Calculated properties

| Compound | Symmetry | Case | Method | Remark | Result | experimental value |
|---|---|---|---|---|---|---|
| HoAl3(BO3)4 | R32 | Mg on Ho's site | r2SCAN with HSE06 band edges | further charges may be stable | N_unpaired (excluding 4f, q = 0) 1; N_unpaired (excluding 4f, q = -1) 0.00 | - |
| ZrNiBi | F-43m | dilute Cr solute | r²SCAN | it replaces Bi | solution energy E_sol at solute saturation -0.82 eV; solute misfit volume -5.3 Å³ per solute atom | - |
| Ti0.767Sc0.233N | Fm-3m, #225 | random solid solution | r²SCAN | Its Ti was calculated without spin, though such an ion may have a moment. In our three tests the state with spin was the lower, so these values may be a wrong state's | formation energy -1.99 eV/atom | - |
| Y2Fe2O7 | Fd-3m | - | r²SCAN | - | V/N 11.3 A^3/atom | - |
| monoclinic hafnium(IV) oxide | P21/c, #14 | O-site P (P_O), 4e site (0.43, 0.17, 0.66) | r2SCAN with HSE06 band edges | further charges may be stable | (3+/+) charge transition level above the VBM 2.75 eV; (3+/+) charge transition level below the CBM 2.94 eV; (+/-) charge transition level above the VBM 3.36 eV; (+/-) charge transition level below the CBM 2.33 eV | - |
| (001)-oriented ST12 germanium surface | - | terminated by Ge over Ge, from the bulk band edges | r²SCAN | - | electron affinity χ 4.51 eV | Ge (Fd-3m): electron affinity 4.01 eV (300 K) |
| MnP-type cobalt monophosphide | - | - | r²SCAN | - | V/N 11.3 A^3/atom | volume 11.66 Å³/atom (diffraction) |
| (111)-oriented B2 FeCo surface | - | terminated by a half-occupied layer of Fe over Co | r²SCAN | - | WF 4.09 eV | - |
| (001)-oriented AlPSe4 surface | P-42c, #112 | terminated by 2 Se over AlP, from the bulk band edges | HSE06 | - | ionization potential 6.21 eV | - |
| (001)-oriented Er5Au2Sb surface | I4/mcm, #140 | terminated by Sb over 2 Er and, on the other side, terminated by 2 Er over ErAu2 | r²SCAN | - | mean surface excess energy per unit area 0.98 J/m²; average isotropic surface stress (positive = tensile) 0.6 N/m | - |
| SrIrSi | P4/nmm, #129 | - | r2SCAN+rVV10 | - | E_exfol 54.1 meV/Å^2; E_exf 151 meV per atom; density of states D(EF) of the free-standing layer 0.84 per eV per atom; monolayer WF 2.69 eV; layer thickness between outermost atomic planes 5.24 Å | - |
| (100)-oriented As2Se2S surface | C2/m, #12 | terminated by Se over As, from the bulk band edges | HSE06 | - | electron affinity χ 4.37 eV | - |
| CuTa2O6 | P42/mnm | (001) surface, ending in half a plane of CuO2 over TaO2 | r²SCAN | - | m_loc of the uppermost Cu sites 0.54 μB | - |
| calcium gallium sulfide (CaGa2S4) | Fddd, #70 | H interstitial (H_i), in the growth environment that most promotes this defect | r2SCAN with HSE06 band edges | - | formation energy (charge +1, Fermi level at VBM) -0.16 eV; formation energy (charge 0, Fermi level at VBM) 2.73 eV; formation energy (charge -1, Fermi level at VBM) 3.87 eV | - |
| orthorhombic barium metaniobate | C2221, #20 | - | r²SCAN | - | E above hull 7 meV per atom; cohesive energy (E_coh) 6.66 eV/atom; theoretical density 5.61 g/cm^3 | BaNb2O6 (phase not stated): density 5.44 g/cm³ |
| (103)-oriented URh2Ge2 surface | I4/mmm, #139 | terminated by Rh over Ge | r²SCAN | - | WF 4.11 eV | - |